Computed values

crystal	symmetry	case	experiment	functional	result
indium monosulfide (InS)	I4/mmm, #139	at a pressure of 1.5 GPa	InS (Pnnm) at ambient pressure: volume = 23.29 Å³/atom (diffraction)	hybrid DFT (HSE06)	atomic volume 21.7 Å3/atom
Sc$_{6}$Cu$_{2}$ZnAg$_{3}$	I4mm, #107	-	-	DFT (PBEsol)	mean density of states in a window of roughly ±0.4 eV centred on E$_{F}$ 0.939 states/eV per atom; G$_{VRH}$ 37.96 GPa; aggregate Young's modulus Y (VRH) 100.2 GPa; elastic stiffness constant C$_{11}$ 146.7 GPa; elastic stiffness constant C$_{12}$ 52.09 GPa; elastic stiffness constant C$_{13}$ 78.13 GPa